Calculated properties

Zn2STe in P3m1 | DFT-r2SCAN | harmonic mean of the directional hole effective masses: 0.300 m_0
aluminum gallium nitride (Al2GaN3) in I4/mmm, on the lattice of Sc2GaN3 | DFT-r2SCAN (remark: doubtful) | harmonic mean of the directional hole effective masses: 0.755 m_0
chalcopyrite lithium gallium telluride in I-42d | optB88-vdW | harmonic mean of the directional hole effective masses: 0.316 m_0
hafnium nickel germanide (HfNiGe) in F-43m | PBE+SOC | harmonic mean of the directional hole effective masses: 0.544 m_0
BAlN2 in Pmc2_1 | DFT-PBEsol (remark: doubtful) | harmonic mean of the directional hole effective masses: 0.908 m_0
rock-salt calcium selenide in Fm-3m, -2% biaxial strain in the (001) plane | AM05 | harmonic mean of the directional hole effective masses: 0.374 m_0
O3-sodium cobalt oxide in R-3m | DFT (LDA) | harmonic mean of the directional hole effective masses: 4.821 m_0
aluminum nitride (AlN) | DFT-PBEsol | harmonic mean of the directional hole effective masses: 0.679 m_0
fluorite calcium fluoride, -1% biaxial strain in the (001) plane | r2SCAN+rVV10 | harmonic mean of the directional hole effective masses: 1.911 m_0
CuAu-ordered Ga2PAs in P-4m2 | DFT-PBEsol | harmonic mean of the directional hole effective masses: 0.143 m_0 | VRH shear modulus G: 47.97 GPa | Young's modulus (Voigt–Reuss–Hill average): 119.1 GPa | C11: 149.4 GPa | C12: 26.53 GPa
beryllium mercury sulfide (BeHgS2) in P3m1 | DFT-PBEsol | harmonic mean of the directional hole effective masses: 0.357 m_0 | VRH shear modulus G: 29.34 GPa | Young's modulus (Voigt–Reuss–Hill average): 77.22 GPa | C11: 92.04 GPa | C12: 45.61 GPa
tetragonal perovskite lead titanate, +2% biaxial strain in the (001) plane, other dimensions held | vdW-DF2 | harmonic mean of the directional hole effective masses: 0.560 m_0
BeCdSSe in P3m1, -0.75% biaxial strain in the (0001) plane | DFT (LDA) | harmonic mean of the directional hole effective masses: 0.312 m_0
cadmium telluride (CdTe), -0.5% biaxial strain in the (110) plane | r2SCAN+D4 | harmonic mean of the directional hole effective masses: 0.209 m_0 | ΔE vs. the undeformed cell: 0.469 meV per atom | avg. in-plane stress (+ = tension): -0.331 GPa; vs lab value: unstrained CdTe (F-43m): hole mass = 0.72 mₑ (of the heavy hole)
T2-MgAl2C2 in P-3m1, -1% uniaxial strain along [11-20] | PBEsol+D3(BJ) (remark: doubtful) | harmonic mean of the directional hole effective masses: 0.607 m_0
normal spinel magnesium aluminate | GLLB-SC | harmonic mean of the directional hole effective masses: 2.882 m_0
GaAl2PAs2 in P3m1 | PBEsol+D3(BJ) | harmonic mean of the directional hole effective masses: 0.199 m_0
orthorhombic BaI2 in Pnma | DFT (LDA) | harmonic mean of the directional hole effective masses: 0.740 m_0
zinc-blende GaP in F-43m, +1.6% biaxial strain in the (001) plane | AM05 | harmonic mean of the directional hole effective masses: 0.200 m_0 | ΔE vs. the undeformed cell: 4.178 meV per atom | avg. in-plane stress (+ = tension): 2.158 GPa; vs lab value: unstrained GaP (zincblende, F-43m): hole mass = 0.5 m_e (300 K)
barium bromide (BaBr2) in Pnma, on the lattice of BaCl2 | DFT (LDA) (remark: doubtful) | harmonic mean of the directional hole effective masses: 0.790 m_0
ZnO in F-43m, +2.4% uniaxial strain along [110], other dimensions held | DFT-PBE | harmonic mean of the directional hole effective masses: 0.323 m_0 | ΔE vs. the undeformed cell: 4.089 meV per atom | uniaxial stress (+ tensile, − compressive): 4.637 GPa; vs lab value: unstrained ZnO (wurtzite, P63mc): hole mass = 0.59 m_e (single value)
BaAlGeH in P3m1 | LDA (VWN) (remark: doubtful) | harmonic mean of the directional hole effective masses: 0.590 m_0
lithium rhodium oxide (LiRhO2) in R-3m | DFT-PBEsol (remark: doubtful) | harmonic mean of the directional hole effective masses: 5.800 m_0
InGaN2 in R-3m | WC (remark: doubtful) | harmonic mean of the directional hole effective masses: 0.606 m_0
Al2PAs in P-4m2, +1% biaxial strain in the (001) plane | DFT-PBEsol | harmonic mean of the directional hole effective masses: 0.277 m_0 | VRH shear modulus G: 42.58 GPa | Young's modulus (Voigt–Reuss–Hill average): 107.7 GPa | C11: 140.4 GPa | C12: 31.97 GPa
rutile SnO2 in P42/mnm, +2.25% biaxial strain in the (001) plane, other dimensions held | DFT (LDA) | harmonic mean of the directional hole effective masses: 1.508 m_0 | ΔE vs. the undeformed cell: 13.94 meV per atom | avg. in-plane stress (+ = tension): 7.946 GPa
Li3Sb in Fm-3m, +1.6% biaxial strain in the (001) plane | MS2 | harmonic mean of the directional hole effective masses: 0.321 m_0 | ΔE vs. the undeformed cell: 1.173 meV per atom | avg. in-plane stress (+ = tension): 0.678 GPa
GeSiC2 in P-4m2, +1% uniaxial strain along [001] | DFT-PBEsol | harmonic mean of the directional hole effective masses: 0.407 m_0 | VRH shear modulus G: 166.5 GPa | Young's modulus (Voigt–Reuss–Hill average): 390.9 GPa | C11: 459.6 GPa | C12: 23.02 GPa
In3BN4 in R-3m | DFT-r2SCAN | harmonic mean of the directional hole effective masses: 0.574 m_0
LiMgAs in F-43m, at 20 GPa | LDA+SOC | harmonic mean of the directional hole effective masses: 0.318 m_0
K2PdBr4 in P4/mmm | WC (remark: doubtful) | harmonic mean of the directional hole effective masses: 3.436 m_0
B2AlAs3 in I-4m2 | DFT-PBEsol | harmonic mean of the directional hole effective masses: 0.237 m_0 | VRH shear modulus G: 75.12 GPa | Young's modulus (Voigt–Reuss–Hill average): 183.2 GPa | C11: 222.6 GPa | C12: 28.84 GPa